Calculated properties

mBEEF predicts that NiFe (Pm-3m) has a volume per atom of 11.4 Å³/atom. In experiments on NiFe (P4/mmm), the volume is 11.49 Å³/atom (diffraction). DFT (r2SCAN) predicts that TaNbTi4Mo2 (P-4m2) has a volume per atom of 16.7 Å³/atom. BEEF-vdW predicts that Co4P6N12O (I-43m) (remark: not the ground state) has an electron band mass of 1.86 mₑ. PET-MAD-S 1.6 (machine-learned potential) predicts that SrPbW2S8 (I-4) has a frequency of the lowest Γ-point optical mode (negative values denote imaginary frequencies) of 29.54 cm-1.